Q: What does HSE06+D3 give for rhombohedral BiSbTe3 [R3m]?
A: The E_form is -0.19 eV per atom.

Q: What does r2SCAN+rVV10 give for monoclinic SiTe [C2/m]?
A: The E_form is 0.04 eV per atom.

Task: estimate the r²SCAN result for rhombohedral Na2Ta4O11 (sodium tantalum oxide) [R-3c].
Answer: E_form -2.99 eV per atom

Q: What does r²SCAN give for tetragonal intermetallic LaTa2Ir2 [I4/mmm]?
A: The E_form is -0.69 eV per atom.

Task: estimate the r²SCAN result for cubic Mo3Zn2N (molybdenum zinc nitride) [P4132].
Answer: E_form -0.20 eV per atom

Q: What does r2SCAN+rVV10 give for hexagonal Ti3V2Ge3 (titanium vanadium germanide) [P63/mcm]?
A: The E_form is -0.70 eV per atom.

Task: estimate the r²SCAN result for CaAgBi [P63/mmc].
Answer: E_form -0.61 eV per atom

Task: estimate the r²SCAN result for orthorhombic intermetallic Sc5Sn [Cmcm].
Answer: E_form -0.31 eV per atom

Q: What does r2SCANh give for Zn8Ta7VO28 [Cm] (no spin)?
A: The E_form is -2.47 eV per atom.

Q: What does r²SCAN give for D022 Al3V [I4/mmm] (spin polarization neglected)?
A: The E_form is -0.34 eV per atom.
As measured, Al3V (I4/mmm) has a formation enthalpy of -0.288 eV per atom (at 298 K, by calorimetry).

Task: estimate the r²SCAN result for monoclinic Au3SnP7 (gold tin phosphide) [P21/m].
Answer: E_form -0.14 eV per atom

Q: What does r²SCAN give for tetragonal AgZn2AlTe4 (silver zinc aluminum telluride) [I-42m]?
A: The E_form is -0.50 eV per atom.

Task: estimate the r²SCAN result for hexagonal YGaO3 [P63cm].
Answer: E_form -2.99 eV per atom

Task: estimate the r²SCAN result for MnGa7(BF4)8 [P1].
Answer: E_form -2.62 eV per atom

Task: estimate the HSE06+D3 result for orthorhombic BiSO4F3 [P212121].
Answer: E_form -1.37 eV per atom

Task: estimate the r2SCAN+rVV10 result for monoclinic Cd3TeO6.
Answer: E_form -1.37 eV per atom

Task: estimate the GGA-PBEsol result for hexagonal intermetallic La23HgAl72 [P-6m2].
Answer: E_form -0.40 eV per atom

Q: What does optB86b-vdW give for 1T-ZrS2?
A: The E_form is -1.64 eV per atom.
As measured, it has a formation enthalpy of -577.4 kJ/mol (hexagonal, 298 K).

Task: estimate the r²SCAN result for TaNi2 [I4/mmm].
Answer: E_form -0.32 eV per atom

Task: estimate the r²SCAN result for Nb8Os [I4/mmm].
Answer: E_form -0.14 eV per atom

Q: What does r2SCAN+rVV10 give for triclinic NbBi24Sb7S48 [P1]?
A: The E_form is -0.40 eV per atom.

Q: What does r²SCAN give for rhombohedral Li3Cu7P4 (lithium copper phosphide) [R3m]?
A: The E_form is -0.31 eV per atom.

Task: estimate the r²SCAN result for ZrMoGe [Pnma].
Answer: E_form -0.65 eV per atom

Q: What does HSE06+D3 give for orthorhombic K2PbO3 (potassium lead oxide) [Cmc21]?
A: The E_form is -1.29 eV per atom.